Simulation summary

Task: estimate the r²SCAN result for tetragonal AlAgGeS4 (I-4).
Answer: cell volume per atom 22.7 Å^3/atom

Task: estimate the SevenNet-l3i5 (machine-learned potential) result for KClF6 (R-3) (remark: doubtful).
Answer: cell volume per atom 14.9 Å^3/atom

Q: What does GGA-PBEsol give for orthorhombic AlZnScO4 (Imma)?
A: The cell volume per atom is 10.6 Å^3/atom.

Q: What does optB88-vdW give for tetragonal perovskite HfSrO3 (-1.5% (110) biaxial strain)?
A: The cell volume per atom is 13.4 Å^3/atom.

Task: estimate the rVV10 result for hexagonal Al2Cu4HfCa (P-6m2).
Answer: cell volume per atom 16.9 Å^3/atom

Task: estimate the rVV10 result for trigonal ordered In0.25Ga0.75Te0.75S0.25 (P3m1) (at 2 GPa).
Answer: cell volume per atom 28.9 Å^3/atom

Q: What does PET-OMat-S (machine-learned potential) give for tetragonal ZnPt2Fe (P4/mmm)?
A: The cell volume per atom is 14.3 Å^3/atom.

Q: What does HSE give for wurtzite MgTe (+3% (0001) biaxial strain)?
A: The cell volume per atom is 34.8 Å^3/atom.
As measured, unstrained MgTe (P63mc) has a volume of 33.00 Å³/atom (diffraction).

Q: What does r²SCAN give for tetragonal As2O2Te (I4/mmm)?
A: The cell volume per atom is 15.9 Å^3/atom.

Task: estimate the r²SCAN result for trigonal Si3C (P3m1) (at 3 GPa).
Answer: cell volume per atom 14.4 Å^3/atom

Q: What does Stillinger-Weber (force field) give for trigonal ordered Cd0.75Zn0.25Te (P3m1)?
A: The cell volume per atom is 32.4 Å^3/atom.

Q: What does GGA-PBEsol give for In2AlGaSe6 (P1) (at 2 GPa)?
A: The cell volume per atom is 25.0 Å^3/atom.